Computed values

| Compound | Symmetry | Case | Functional | Remark | Result | expt. |
|---|---|---|---|---|---|---|
| TaRuCN | P4/mmm, No. 123 | - | PET-MAD-S 1.6 (machine-learned potential) | - | energy of formation -0.17 eV per atom | - |
| Ca2NiO3F | P4/nmm, No. 129 | - | PBE+U | - | largest spin moment on one atom 1.330 μB | - |
| HfZrTiSiO8 | I-4m2, No. 119 | - | GW (G0W0 from PBE) | - | calculated band gap 5.85 eV | - |
| graphite (C) | P63/mmc | -0.5% biaxial strain in the (0001) plane | r2SCAN+rVV10 | - | energy relative to the unstrained cell 1.888 meV/atom; mean in-plane stress, positive in tension -6.622 GPa | - |
| zincblende Si0.5Ge0.5 | F-43m, No. 216 | (001) plane strained biaxially by -1% | GFN1-xTB (tight binding) | without LO-TO splitting | top optical phonon 340 cm⁻¹ | Si0.5Ge0.5 (diamond-type random alloy, Fd-3m): highest zone-centre phonon 490 cm⁻¹ (film, 300 K, Raman scattering) |
| MnHfO3 | R-3, No. 148 | - | SevenNet-l3i5 (machine-learned potential) | - | volume 12.5 Å³ per atom | - |
| BaAl2ZrO6 | R32, No. 155 | - | r2SCAN meta-GGA | - | volume 10.8 Å³ per atom | - |
| scheelite-type NaTcO4 | I41/a | - | DFT-LDA | - | energy of formation -2.05 eV per atom | - |
| Ag3Cu2NiSn2 | R3m, No. 160 | P = 12 GPa | DFT (PBEsol) | - | change in volume -8.014 % | - |
| In2B3N5 | Fmm2, No. 42 | P = 0.5 GPa | rev-vdW-DF2 | - | longest distance from In to its first shell of neighbours 2.062 Å; change in volume -1.171 % | - |
| ordered W0.5Mo0.5S2 | P-6m2, No. 187 | (0001) plane strained biaxially by +2% | DFT-LDA | - | volume 17.5 Å³ per atom | - |
| cubic K2SnBr6 | Fm-3m, No. 225 | - | DFT (PBE) | - | energy of formation -1.27 eV per atom | K2SnBr6 (phase not stated): formation enthalpy -1218 kJ/mol (298 K) |
| Cs5AgTe3 | P-62m, No. 189 | - | DFT (PBEsol) | - | volume 52.3 Å³ per atom | - |
| ordered In1.5Al0.5O3 | R3, No. 146 | (11-20) plane strained biaxially by +1.5% | revTPSS | - | calculated smallest direct gap 1.767 eV | - |
| Ba3HfTi2O9 | Amm2, No. 38 | - | PBE+U | - | calculated smallest direct gap 3.223 eV | - |
| In6As3SbP2 | P31m, No. 157 | - | HSE03 | - | calculated smallest direct gap 0.607 eV | - |
| Pb2NbZrO6 | P4/mmm, No. 123 | - | SevenNet-l3i5 (machine-learned potential) | without LO-TO splitting | top optical phonon 694 cm⁻¹ | - |
| Na4TeO5 | P-1, No. 2 | (001) plane strained biaxially by +2.4% | DFT (PBEsol) | - | lattice constant a 5.843 Å; lattice constant b 5.876 Å; lattice constant c 8.484 Å; density 3.882 g/cm³; mean distance to the nearest neighbour 2.110 Å; shortest distance from O to its first shell of neighbours 1.915 Å | Na4TeO5 (P-1): a = 5.563, b = 5.714, c = 8.462 Å (on the paper's own axes) |
| TaNbMo2P4 | Imm2, No. 44 | - | DFT (PBE) | - | volume 15.2 Å³ per atom | - |
| CuO2 | Fd-3m, No. 227 | - | WC | - | calculated band gap 0.00 eV | - |
| Pb4SSe2Te | R3m, No. 160 | (0001) plane strained biaxially by -1% | PET-OMat-S (machine-learned potential) | - | volume 30.3 Å³ per atom | - |
| TaO2F | P4/mmm, No. 123 | - | DFT (PBEsol) | doubtful | mean electron mass 0.50 electron masses | - |
| Pb6SeS2Te3 | P31m | - | DFT (PBE) | - | energy of formation -0.36 eV per atom | - |
| CdIn2Se4 | P-42m | -1.2% uniaxial strain along [100] | PBE+D3(BJ) | - | calculated band gap 0.91 eV | unstrained CdIn2Se4 (α, P-42m): band gap 1.55 eV (indirect, photoconductivity) |
| rocksalt VH | Fm-3m, No. 225 | - | DFT (PBEsol) | doubtful: the cell is unstable against strain in DFT | elastic constant C11 203.3 GPa; elastic constant C12 221.6 GPa; elastic constant C44 -29.02 GPa | - |
| ordered Sn0.5Ge0.5O2 | P2/c, No. 13 | (001) plane strained biaxially by -1% | SCAN | - | mean electron mass 0.19 electron masses | - |
| TiN | P6_3/mmc, No. 194 | keeping the ZrN lattice | DFT (PBEsol) | - | density of states within about 0.2 eV of the Fermi level 0.478 states/eV per atom | - |
| BaPbSn2O6 | Amm2, No. 38 | - | DFT (PBE) | - | mean electron mass 0.21 electron masses | - |
| CaCu5-type NdPt5 | - | - | r2SCAN meta-GGA | doubtful: the cell isn't fully relaxed | volume 18.2 Å³ per atom | volume 18.12 Å³/atom (diffraction) |
| NaAgO | F-43m, No. 216 | - | r2SCAN meta-GGA | - | volume 14.6 Å³ per atom | NaAgO (I-4m2): volume 17.37 Å³/atom (diffraction) |
| NbP | P-6m2, No. 187 | - | PET-OMAD-S (machine-learned potential) | - | volume 15.5 Å³ per atom | - |
| GeSSe | C2 | - | TPSS | doubtful | density of states within about 0.4 eV of the Fermi level 0.204 states/eV per atom | - |